DFT results

compound  space group  method  remark  result  observed
monoclinic Br2 O1 Y2  C2/m  r²SCAN+rVV10  the magnetic order is undecided  largest atomic moment 0.12 μB; magnetisation 0.09 T; size of the spin polarisation at Fermi level 13 %  -
tetragonal Ca47 Cr1 O16 Sn16  I4/mmm  DFT-r2SCAN  the magnetic order is undecided  largest atomic moment 3.28 μB; magnetisation 0.03 T; size of the spin polarisation at Fermi level 83 %; lead of parallel spins over the best other order 0.0 meV per magnetic atom  -
orthorhombic Ce1 Mn1 Si2  Cmcm  DFT-r2SCAN  -  largest atomic moment 3.41 μB; magnetisation 0.00 T; size of the spin polarisation at Fermi level 0.00 %; lead of parallel spins over the best other order -71 meV per magnetic atom  ordered moment 2.24 μB (TbFeSi2 type, for Mn, neutron diffraction), net moment 0.5 μB/atom (extrapolated to infinite field, at 4.2 K, by magnetic measurements, on a polycrystal)
orthorhombic B1 Mg2 O5 Ti1  Pbam  r²SCAN+U  -  largest atomic moment 0.69 μB; magnetisation 0.00 T; lead of parallel spins over the best other order -23 meV per magnetic atom  -
hexagonal Laves phase ZrV2  -  DFT-r2SCAN  -  largest atomic moment 1.41 μB; magnetisation 0.23 T; size of the spin polarisation at Fermi level 15 %  -
monoclinic Mn1 O4 Pt1  P2_1/c  DFT-r2SCAN  -  largest atomic moment 2.40 μB; magnetisation 0.00 T; lead of parallel spins over the best other order -26 meV per magnetic atom  -
rhombohedral CrCl3  R-3  r²SCAN+U+rVV10  the magnetic order is undecided  largest atomic moment 2.74 μB; magnetisation 0.39 T; lead of parallel spins over the best other order 0.0 meV per magnetic atom  ordered moment 2.86 μB (single crystal, for Cr, 5.5 K, single-crystal neutron diffraction), saturation magnetisation 0.39 T (BiI3 type)
tetragonal Cs1 Ni2 Se2  I4/mmm  r²SCAN+rVV10  the magnetic order is undecided  largest atomic moment 0.99 μB; magnetisation 0.25 T; size of the spin polarisation at Fermi level 44 %; lead of parallel spins over the best other order 1.5 meV per magnetic atom  -